Formula; Symmetry; Case; Theory; Remark; Result; experiment
Au2I3Br(100) surface; No. 2; -; r2SCAN+rVV10; -; surface formation energy 0.16 J m⁻²; -
SiTeS; No. 14; -; diffusion Monte Carlo on cohesion (with LDA's fixed nodes, against r2SCAN+rVV10); -; diffusion Monte Carlo correction to the cohesive energy -0.11 eV per atom; -
K3FeO3; No. 12; -; r2SCANh; -; net magnetic moment μ 0.00 μ_B/atom; -
SbSe2; No. 12; -; HSE06 hybrid DFT; -; calculated VBM–CBM gap 0.99 eV; -
GdVO3; No. 62; -; r2SCAN meta-GGA; -; average volume per atom 11.5 Å³/atom; -
Ho5Ni2Bi; No. 140; -; r2SCAN meta-GGA; -; average volume per atom 24.2 Å³/atom; -
ZnGaON; Pmc21; -; AFQMC on cohesion (with the RPA's size correction); -; "AFQMC atomization energy per atom 4.114 eV per atom; ratio of the correlation contribution to the total cohesive energy 45 %"; -
SrMn2As2; P-3m1; -; r2SCAN meta-GGA; -; "site magnetic moment (max.) 4.07 μB; μ_0M 0.00 T; E(lowest non-FM order) − E(FM) -304.5 meV per magnetic atom"; ordered moment 3.6 μB (trigonal CaAl2Si2-type, for Mn, neutron diffraction)
InAlO3; R3c; -; HSE06 hybrid DFT; -; calculated VBM–CBM gap 4.12 eV; -
La12Co5In; No. 71; NM calculation; r2SCAN meta-GGA; -; average volume per atom 28.2 Å³/atom; -
RaBrCl(001) surface; No. 62; -; r2SCAN+rVV10; -; ionization energy 6.48 eV; -
Mn2Pd3(001) surface; No. 139; -; r2SCAN meta-GGA; -; surface formation energy 1.40 J m⁻²; -
Li3Fe3OF7; No. 9; -; r2SCAN meta-GGA; -; "crystal density 3.64 g/cm3; formation energy ΔE_cp relative to the most competing phases 99 meV atom⁻¹; cohesion energy 4.48 eV per atom"; -
V2C; Pbcn; -; r2SCAN meta-GGA; -; net magnetic moment μ 0.00 μ_B/atom; -
Zn5TeSe4; I-4m2; -; r2SCAN+rVV10; the crystal is unstable; decomposition energy for Se(s) loss 1.61 eV per Se atom; -
TiV2C3(10-1) surface; No. 12; -; r2SCAN meta-GGA; -; E_vac − E_F 4.03 eV; -